First-principles data

Cs2Cu2Cl2IBr (space group Amm2), +3% uniaxial strain along [001]
functional: HSE06
lattice constant a: 7.518 Å
lattice constant b: 4.395 Å
lattice constant c: 16.22 Å
density: 4.155 g/cm³
mean distance to the nearest neighbour: 2.724 Å
shortest distance from Cs to its first shell of neighbours: 3.479 Å

RuAl<sub>2</sub> (space group Fddd), biaxial ε<sub>∥</sub> = +0.5%, (100) plane
functional: r2SCAN
lattice constant a: 4.695 Å
lattice constant b: 8.019 Å
lattice constant c: 8.827 Å
density: 6.197 g/cm³
mean distance to the nearest neighbour: 2.579 Å
shortest distance from Al to its first shell of neighbours: 2.579 Å
expt.: RuAl2 (orthorhombic TiSi2 type, Fddd): a = 8.011, b = 4.716, c = 8.788 Å (ceramic, powder XRD, on the paper's own axes); unstrained RuAl2 (Fddd): density = 6.206 g/cm³ (X-ray)

RbKHgSe (space group I-4m2)
functional: r2SCAN
lattice constant a: 5.736 Å
lattice constant c: 8.115 Å
density: 5.027 g/cm³
mean distance to the nearest neighbour: 3.513 Å
mean distance from Se to its 8 nearest neighbours: 3.513 Å

ZnWN<sub>2</sub> (space group P6<sub>3</sub>/mmc)
functional: r2SCAN
lattice constant a: 2.910 Å
lattice constant c: 10.79 Å
density: 11.63 g/cm³
mean distance to the nearest neighbour: 2.140 Å
shortest distance from N to its first shell of neighbours: 2.126 Å
longest distance from N to its first shell of neighbours: 2.184 Å